Simulation summary

Formula; Space group; System; Functional; Calculated energy gap [eV]; measured
rhombohedral MgSiO3; R32, No. 155; -; GW (G0W0 from PBE); 7.53; MgSiO3 (enstatite, Pbca): band gap 8.8 eV (300 K, normal-incidence specular reflectance)
CuPt-ordered Ga0.5In0.5As (11-20) surface; -; 8.3 Å film; r²SCAN; 1.35; Ga0.5In0.5As (alloy, F-43m): band gap 0.72 eV (polycrystal, 300 K, direct, n = 5e16 to 2.5e18 cm-3, photoconductivity)
hexagonal Hf3CN2 (10-10) surface; P6322, No. 182; 4.7 Å film; r²SCAN; 0.00; -
monoclinic ordered Ga0.75Al0.25P0.5As0.5 (010) surface; Cm, No. 8; 4.0 Å film; HSE06@PBE; 2.52; -
cubic Ag8S3O; F-43m, No. 216; -; GGA-PBE; 1.06; -
gallium oxide Ga2O3; -; (0001) surface slab, about 9 Å thick, with Lu for the outermost Ga; HSE06@PBE; 3.21; -
ε-Cu3Sb; -; -; GGA-PBE; 0.00; -
PtTe; R-3m; sheet, 1 layer; r²SCAN; 0.00; bulk PtTe (R-3m): band gap 0 eV (a metal, no gap)
rhombohedral ordered MgS0.5Se0.5 (11-20) surface; R-3m, No. 166; 5.6 Å film; GGA-PBEsol; 0.39; -
tetragonal HfO2 (100) surface; -; 7.1 Å film; GGA-PBEsol; 3.71; bulk HfO2 (phase not stated): band gap 6.0 eV
hexagonal ordered In0.5Ga0.5S; P63mc, No. 186; nanosheet, 2 layers; HSE06@PBE; 2.24; -
Fe3PtNi2; C2/m; (100) surface, 7.7 Å film; GGA-PBEsol; 0.00; -
monoclinic ordered Sn0.25Si0.25Ge0.5; C2/m, No. 12; -; DFT-LDA; 0.00; -
AlB2-type HfB2 (11-20) surface; P6/mmm, No. 191; 4.7 Å film; DFT-LDA; 0.00; bulk HfB2 (P6/mmm): band gap 0 eV (a metal, no gap)
CrGeTe2; Pnnm; (001) surface, 6.1 Å film; GGA-PBE; 0.00; -
Cu3Au-type Pt3Cd (111) surface; -; 4.6 Å film; vdW-DF-C09; 0.00; -
double perovskite Ca3WO6; -; -; SCAN; 3.48; band gap 3.6 eV (powder, diffuse reflectance)
LiSrAlIn2P4; P-42m; -; HSE06@PBE; 1.33; -
triclinic In4AlGaP2As4; P1, No. 1; -; GGA-PBEsol; 0.35; -
orthorhombic MgGeN2; Pna21; (100) surface, 13.7 Å film; HSE06@PBE; 2.70; MgGeN2 (Pna21): band gap 4.28 eV (film, optical transmittance)
cubic C; Fd-3m, No. 227; -; HSE06@PBE; 5.23; band gap 5.5 eV (diamond, 300 K)
monoclinic InGa5Se4S2; Cm, No. 8; nanosheet, 2 layers; HSE06@PBE; 2.27; -
monoclinic cesium tin lead iodide Cs4SnPb3I12; Pm, No. 6; -; PBE0; 3.59; -
trigonal lead silicide PbSi2; P3m1, No. 156; -; RPBE; 0.00; -
tetragonal ordered Cs0.5Rb0.5Cl; P4/mmm, No. 123; -; GGA-PBEsol; 4.68; -
Mo2S3Te; -; sheet; HSE06@PBE; 1.97; -
hexagonal LaCl3 (0001) surface; -; 8.7 Å film; GGA-PBE; 3.65; bulk LaCl3 (P63/m): optical gap 6.53 eV (10 K, luminescence excitation spectrum)
orthorhombic hafnium tin sulfide HfSnS4 (110) surface; Imma, No. 74; 10.4 Å film; HSE06@PBE; 1.88; -
GeSb2SeTe3; R3m; sheet, 1 layer; r2SCAN+rVV10; 0.43; -
trigonal ordered Mg0.25Cd0.25Zn0.5Se; P3m1, No. 156; -; GGA-PBE; 1.03; -
TaMo2SnS8; P-6m2; -; PBE+D3(BJ); 0.00; -
rhombohedral ordered InSe0.5S0.5; R3m, No. 160; -; HSE06@PBE; 1.11; -